DFT results

* RuSrNO₂ (No. 123): AM05 (remark: doubtful) volume 12.1 A^3/atom
* Ni₄ScSb₂ (No. 136): GGA-PBE highest spin moment of any atom 0.000 Bohr magnetons
* ordered GaTe₀.₂₅Se₀.₂₅S₀.₅, freestanding sheet: r2SCAN+D4 (remark: doubtful) conduction band minimum below the vacuum level 3.57 eV
* Ga₂In₂N₃As (No. 6), ε_[100] = +0.75%, uniaxial: GFN1-xTB (tight binding) E_strained − E_unstrained 0.283 meV per atom, axial stress under uniaxial loading (tensile positive) 0.734 GPa
* SnSTe (No. 216): MACE-MPA-0 (machine-learned potential) volume 29.4 A^3/atom
* Nb₂Ta₃Hf₂C₇ (No. 107), (001) biaxial strain, ε = +1%: GGA-PBEsol a 3.204 angstrom, unit-cell edge length c 31.31 angstrom, mass density 12.09 g/cc, nearest-neighbor distance averaged over all atoms 2.217 angstrom, shortest Hf–X distance (X in the first shell) 2.252 angstrom, longest Hf–X distance (X = first-shell neighbor) 2.280 angstrom
* CrBeCsF₆ (No. 11): PBE+U volume 16.0 A^3/atom
* monoclinic sodium hydroxide, (001) biaxial strain, ε = -1%: GGA-PBE electron band mass 0.49 mₑ
* Ru₃CoHf₂Si₄ (No. 21): GGA-PBE volume 15.0 A^3/atom
* TaTiSiGe (No. 47), (001) biaxial strain, ε = +1%: PET-OMat-S (machine-learned potential) E_strained − E_unstrained 1.096 meV per atom, mean biaxial stress (tension positive) 1.127 GPa
* AuAgLi₃F₅ (No. 44): PBE+D3(BJ) (remark: doubtful) density of states within about 0.2 eV of the Fermi energy 0.194 states/eV per atom
* tetragonal RuTa, under 3 GPa: GGA-PBEsol a 3.017 angstrom, unit-cell edge length c 3.359 angstrom, mass density 15.31 g/cc, nearest-neighbor distance averaged over all atoms 2.715 angstrom, mean Ta-site bond distance (CN = 14) 2.894 angstrom [measured: RuTa (L1_0, P4/mmm) at ambient pressure: density = 14.83 g/cm³; RuTa (P4/mmm) at ambient pressure: a = 3.02, c = 3.37 Å (diffraction)]
* ordered ZnS₀.₅Se₀.₅ (No. 31): r²SCAN a 3.901 angstrom, unit-cell parameter b 6.765 angstrom, unit-cell edge length c 6.403 angstrom, mass density 4.753 g/cc, nearest-neighbor distance averaged over all atoms 2.362 angstrom, shortest Zn–X distance (X in the first shell) 2.332 angstrom
* W3NbS7Se (P3m1): PBE+rVV10L density of states within about 0.4 eV of the Fermi energy 0.196 states/eV per atom
* ordered Sn₀.₅Ge₀.₅Se₀.₅Te₀.₅ (No. 160): rVV10 electron band mass 0.26 mₑ
* yttrium oxyiodide (YOI) (No. 129), cell parameters taken from LaOI: r2SCAN+rVV10 computed band gap 3.69 eV
* hafnium oxide (HfO₂) (No. 137): GW (G0W0@PBE) computed Eg (direct) 6.241 eV [measured: HfO2 (phase not stated): smallest direct gap = 5.9 eV]
* Ti₆CN₅ (No. 12), (001) biaxial strain, ε = +1.5%: GGA-PBE volume 9.9 A^3/atom
* ordered In₀.₅Ga₀.₅P₀.₅As₀.₅ (No. 25): PET-OMat-S (machine-learned potential) K0 59 GPa
* Mg₉Co₂K (No. 191): MACE-MPA-0 (machine-learned potential) elastic stiffness constant C44 27.25 GPa, Voigt-Reuss-Hill Poisson ratio ν_VRH 0.284, longitudinal sound speed in the polycrystalline material 4.317 km s⁻¹, aggregate shear-wave velocity VS 2.370 km s⁻¹, Debye characteristic temperature from elastic data 273.4 K
* MgCd2ZnO4 (P3m1), +2.4% biaxial strain in the (10-10) plane: GGA-PBEsol E_strained − E_unstrained 6.867 meV per atom, mean biaxial stress (tension positive) 3.471 GPa
* GaSe (I4/mcm): r²SCAN (remark: without LO-TO splitting) highest phonon wavenumber at q = 0 (without LO–TO splitting) 285 1/cm [measured: GaSe (ε, P-6m2): highest zone-centre phonon = 308 cm⁻¹ (298 K, A1' mode, Raman)]
* cubic perovskite lanthanum ferrite, under 5 GPa: PBEsol+U (remark: doubtful) volume 11.5 A^3/atom [measured: LaFeO3 (Pnma) at ambient pressure: volume = 12.10 Å³/atom (50 K, diffraction)]
* GaCdLa (No. 187): GGA-PBEsol ΔHf -0.49 eV/atom
* SnGe2Se3 (C2/m), +2.25% biaxial strain in the (010) plane: HSE computed band gap 0.00 eV
* tin dioxide (SnO₂) (No. 122): r2SCAN+D3(BJ)-ATM (remark: without LO-TO splitting) highest phonon wavenumber at q = 0 (without LO–TO splitting) 826 1/cm [measured: SnO2 (rutile, P42/mnm): highest zone-centre phonon = 776 cm⁻¹ (single crystal, B2g, Raman)]
* LaAlInN3 (P3m1): GGA-PBEsol mass density 6.985 g/cc, nearest-neighbor distance averaged over all atoms 2.273 angstrom, a 3.323 angstrom, unit-cell edge length c 8.021 angstrom, mean La-site bond distance (CN = 6) 2.481 angstrom
* BeZrSi (No. 194): PET-MAD-S 1.6 (machine-learned potential) volume 14.5 A^3/atom
* PtCo (No. 44): GGA-PBEsol magnetic moment per atom 1.09 μB per atom [measured: PtCo (P4/mmm): saturation moment per atom = 1.2 μB (magnetization)]
* ordered Hf₀.₂₅Zr₀.₇₅Se₂ (No. 164): GFN1-xTB (tight binding) (remark: doubtful: it relaxed to a cell whose proportions differ from the given one's by over 8%) computed Eg (direct) 0.042 eV
* K2MnNiO3 (P212121): PBE+U ΔHf -1.47 eV/atom
* W₂NbCN₂ (No. 187), (0001) biaxial strain, ε = -2.4%: GGA-PBEsol volume 9.9 A^3/atom